compound & symmetry & case & method & remark & result & experiment \\
\hline
HgZnSSe & P3m1 & (11-20) surface, 6.1 Å film & PBEsol & - & ionization potential (IP) 5.8 eV & - \\
MgS & P63mc & - & PBE & - & V/N 23 Å3/atom & MgS (Fm-3m): volume 17.61 Å³/atom (diffraction) \\
CoP & Pnma & (100) face, film thickness 5.0 Å & r2SCAN & - & D(E) averaged from about 0.2 eV below to about 0.2 eV above E$_F$ 0.766 states/eV per atom & - \\
ScYN$_2$ & P4/mmm & - & PET-OMat-S (machine-learned potential) & - & lowest ω$_{opt}$(Γ) (< 0 if imaginary) -116.4 1/cm & - \\
wurtzite MgO & P6$_3$mc & (10-10) face, film thickness 11.5 Å & TPSS & - & ionization potential (IP) 5.4 eV & MgO (Fm-3m): ionisation energy 9.1 eV (UPS) \\
NbHfCN & R3m & (11-20) face, film thickness 4.8 Å & PBE & - & D(E) averaged from about 0.2 eV below to about 0.2 eV above E$_F$ 0.420 states/eV per atom & - \\
RuSi2 & Fm-3m & - & PET-OMat-S (machine-learned potential) & - & V/N 15 Å3/atom & - \\
AlTi$_4$Si$_3$ & I4/mmm & - & PBEsol & - & D(E) averaged from about 0.4 eV below to about 0.4 eV above E$_F$ 0.629 states/eV per atom & - \\
orthorhombic CrB & - & (001) face, film thickness 5.8 Å & PBEsol & - & mean nearest-neighbour (NN) spacing 1.930 Å; height difference between the highest and lowest nuclei in the film 4.359 Å; closest atom–atom distance 1.747 Å & - \\
Sn$_4$Tl$_2$AgCuP$_8$ & C2 & - & PBEsol & - & mean bond length at the Cu site for 4-fold coordination 2.292 Å; mean bond length at the Ag site for 4-fold coordination 2.429 Å & - \\
FeNaAs & P4/nmm & (100) face, film thickness 5.9 Å & PBEsol & doubtful & work function φ 2.9 eV & FeNaAs (P4/nmm): work function 2.45 eV (on the (001) face, by laser photoemission, on a cleaved crystal) \\
face-centered cubic Ni & - & In$_\text{Ni}$, 12.5% In substitution & WC & doubtful & total spin moment m$_s$ of the cell 2.484 Bohr magnetons & - \\